DFT results

formula, symmetry, case, functional, volume per atom [Å³ per atom], measured
fluorite-type Al2Au, -, under 10 GPa pressure, EAM (force field), 18, Al2Au (Fm-3m) at ambient pressure: volume 18.00 Å³/atom (diffraction)
MnNiRhSn, F-43m, -, r2SCAN meta-GGA, 15, -